Calculated properties

| compound | space group | system | measured | theory | remark | volume [Å^3/atom] |
|---|---|---|---|---|---|---|
| Sc-In compound Sc5In3 | I4/mmm | - | - | MACE-MPA-0 (machine-learned potential) | - | 23 |
| indium gallium aluminum phosphide (In2GaAlP4) | R3m | - | - | PET-OMAD-S+D3(BJ) (machine-learned potential) | - | 22 |
| ruthenium antimonide (RuSb4) | C222_1 | - | - | HSE12s+SOC | - | 25 |
| yttrium silver molybdenum oxide (YAgMo2O8) | P-3m1 | - | - | r2SCAN+rVV10 | - | 16 |
| Ag1 As2 Bi3 Te2 | P-4m2 | - | - | PBEsol | - | 35 |
| cesium rubidium iridium antimonide (CsRb3Ir2Sb4) | Amm2 | - | - | PBEsol | - | 38 |
| mercury rhodium fluoride (HgRhF6) | R-3 | - | - | r²SCAN | - | 14 |
| zirconium tungsten carbide (Zr2WC2) | P4/mbm | - | - | HSE12s | - | 13 |
| calcium titanium bismuth selenide (Ca2TiBiSe6) | R-3 | - | - | PBEsol | - | 26 |
| Ag1 La2 Li1 O2 Te2 | P-4m2 | - | - | MACE-MPA-0 (machine-learned potential) | - | 22 |
| cobalt phosphide (Co2P) | I4/mmm | - | Co2P (Pnma): volume = 10.92 Å³/atom (diffraction) | r2SCAN+rVV10 | - | 11 |
| Hg1 S1 Se1 Zn1 | R3m | (0001) in-plane biaxial strain of +1.5% | - | LDA | - | 24 |
| Mo-Sn-Pb compound Mo6SnPb | P4/mmm | - | - | r2SCAN+rVV10+SOC | - | 17 |
| copper zirconium phosphide (CuZrP2) | P4/nmm | at a pressure of 3 GPa | - | PET-OMat-S (machine-learned potential) | - | 15 |
| TiSSe | I212121 | - | - | PBEsol | - | 26 |
| Y-Ru-Zn compound YRu2Zn3 | P6/mmm | - | - | HSE06 | - | 17 |
| In1 Sb4 Te7 | P-3m1 | (0001) in-plane biaxial strain of -0.8% | - | rev-vdW-DF2 | - | 32 |
| tin lead sulfide (SnPb5S6) | P2/m | - | - | PBEsol | - | 25 |
| H-phase Ti2AlC | - | - | - | HSE06 | - | 14 |
| Ge2 Nb2 Si4 W1 | C2/m | - | - | PET-MAD-S 1.6 (machine-learned potential) | - | 15 |
| Cs2 S2 Se1 | Cmc2_1 | -3% strain applied along the [001] axis | - | SOGGA11 | doubtful: it relaxed to a cell whose proportions differ from the given one's by over 8% | 52 |
| S1 Si1 Zr1 | P4/nmm | - | volume = 16.86 Å³/atom (diffraction) | PBEsol | - | 17 |
| Al5N4As | R-3m | - | - | PET-OMAD-S (machine-learned potential) | - | 10 |
| C1 Ge1 Si1 Sn1 | Pmm2 | - | - | PBEsol | - | 18 |